Compound; Space group; Case; Functional; Remark; Result; experiment
H4MnO2Cl2; #12; +3% uniaxial strain along [001]; CHGNet 0.3.0 (machine-learned potential); "not the ground state; doubtful: it relaxed to a cell whose proportions differ from the given one's by over 8%"; "energy relative to the unstrained cell 0.490 meV/atom; uniaxial stress, positive in tension 0.378 GPa"; -
Ge2Si2C; #44; -1.2% biaxial strain in the (100) plane; r2SCAN; -; "density of states within about 0.2 eV of the Fermi level 0.058 states/eV per atom; energy relative to the unstrained cell 3.465 meV/atom; mean in-plane stress, positive in tension -2.775 GPa"; -
NaHgTe; #12; -; PBEsol; -; mean distance from the Te site to its first shell of neighbours 2.693 Å; -
C20H17N3O3; P1; -; HSE06+D3; doubtful; mean electron effective mass 4.19 electron masses; -
CdSc2SnO6; R3; -1% uniaxial strain along [0001]; r2SCAN; -; "median energy of the optical transitions 8.331 eV; energy relative to the unstrained cell 0.774 meV/atom; uniaxial stress, positive in tension -1.748 GPa"; -
Fe2Co4AlGe; P4/nmm; -; PBEsol; -; formation energy -0.28 eV per atom; -
Zr6CuBi2; #189; -; r2SCAN; -; density of states within about 0.2 eV of the Fermi level 0.730 states/eV per atom; -
NbIr2Co; #123; -; SevenNet-0 (machine-learned potential); -; formation energy -0.42 eV per atom; -
Ta5Fe4Co; #123; -; r2SCAN; -; "density of states within about 0.2 eV of the Fermi level 0.605 states/eV per atom; spin polarisation near the Fermi level 68.07 %; largest spin moment on one atom 1.557 μB"; -
B1 niobium monocarbide; -; -; PET-OMat-S (machine-learned potential); -; volume 11.4 Å³ per atom; volume 11.16 Å³/atom (diffraction)
HfSnS4; #164; on the lattice of HfTiS4; HSE06+D3(BJ); -; calculated band gap 1.55 eV; -
InGaTe2; #23; at 2 GPa; r2SCAN; -; volume 28.9 Å³ per atom; -